Simulation summary

CeScSi in I4/mmm, tetragonal, -2% (001) biaxial strain; DFT-PBEsol; mean density of states in a window of roughly ±0.2 eV centred on E_F 2.958 states/eV per atom; DOS spin polarization near E_F 45.40 %; largest local spin magnetic moment μ_spin 0.595 μB; E_strained − E_unstrained 6.676 meV/atom; avg. in-plane stress (+ = tension) -2.580 GPa; vs measured: unstrained CeScSi (P-1): ordered moment = 1.51 μB (for Ce, 1.5 K, neutron powder diffraction)